Simulation summary

At the PBEsol level, TaN (tantalum nitride) (P-62m, hexagonal) (ε_[1-100] = +3%, uniaxial) shows a volume of 11.4 Å³ per atom. When unstrained TaN (P-62m) is measured, the volume is 11.34 Å³/atom (diffraction). At the rev-vdW-DF2 level, Ba5Ga5Sn (P-6m2, hexagonal) (+2.4% (0001) biaxial strain) shows a density of states within about 0.4 eV of the Fermi energy of 0.435 states/eV per atom. At the MS-PBEl level, CdZr3C2 (P63/mmc, hexagonal) (remark: doubtful: it includes the strain energy of another functional's geometry) shows a heat of formation of -0.75 eV atom⁻¹. According to HSE03, Cu3AlS4 (I-42m, tetragonal) has a theoretical band gap Eg of 0.00 eV.